DFT results

Crystal, Space group, Case, Method, Remark, Result, measured
FePtF6, P-31c, spins ferromagnetic, rev-vdW-DF2, doubtful: it includes the strain energy of another functional's geometry, enthalpy of formation -1.68 eV atom⁻¹, -
Bi2SbGaSe6, R3m, -, HISS+SOC, -, calculated lowest direct bandgap 0.309 eV, -
K2CdGeO4, I-4, -, GGA-PBEsol, doubtful, mh* (harmonic average over directions) 5.197 mₑ, -
FeNb2S6, Cm, uniaxial strain ε = +1.6% along [010], PET-OMat-S+D3(BJ) (machine-learned potential), -, atomic volume 17.5 Å³ per atom, -
CrRh6Ag, P4/mmm, -, r²SCAN, -, second-order elastic constant C13 165.4 GPa; second-order elastic constant C33 337.6 GPa; second-order elastic constant C44 137.8 GPa; max. atomic spin moment ms 2.551 μ_B; Poisson's ratio (Hill) 0.280; longitudinal sound velocity vl (polycrystalline) 5.744 km/s, -
PdNi3Au3In3, P3m1, biaxially strained by -2.4% in the (0001) plane, r²SCAN, -, atomic volume 16.8 Å³ per atom, -
vanadium monoxide, F-43m, -, N12, not the ground state; doubtful, atomic volume 11.3 Å³ per atom, VO (Fm-3m): volume 8.74 Å³/atom (diffraction)
rhombohedral germanium telluride, -, -, r²SCAN, -, calculated energy gap 0.58 eV, "optical gap 0.8 eV (crystalline, approximate absorption edge, probably Burstein-shifted above the true gap)"
CdAsP, C2, -, PET-OMat-S (machine-learned potential), -, lowest zone-center optical phonon frequency (negative if imaginary) 50.29 cm-1, -
NbFeNi, Pma2, -, GGA-PBEsol, -, total magnetic moment per atom 0.26 μB per atom, -
ordered ZnS0.5Te0.5, I-42d, -, r²SCAN, -, atomic volume 23.7 Å³ per atom, -
Al7Sb5As2, R3m, -1% biaxial strain in the (0001) plane, PET-OMAD-S (machine-learned potential), -, E_strained − E_unstrained 1.954 meV atom⁻¹; average in-plane stress (tensile positive) -1.152 GPa, -
Ir3Pt4Cu, P4/mmm, -, r2SCAN+rVV10, -, atomic volume 14.3 Å³ per atom, -
V2CAs2, R-3m, +1.5% biaxial strain in the (0001) plane, r2SCAN+D3(BJ), -, E_strained − E_unstrained 5.859 meV atom⁻¹; average in-plane stress (tensile positive) 4.208 GPa, -
Pt2Pb5, R-3m, -, GGA-PBEsol, -, second-order elastic constant C33 78.94 GPa; second-order elastic constant C44 25.13 GPa; Poisson's ratio (Hill) 0.387; longitudinal sound velocity vl (polycrystalline) 2.692 km/s; isotropic aggregate VS 1.157 km/s; elastic Debye temperature θD 130.7 K, -
La2FeIr4Pb3, P-4m2, -, GGA-PBEsol, -, lowest zone-center optical phonon frequency (negative if imaginary) 21.78 cm-1, -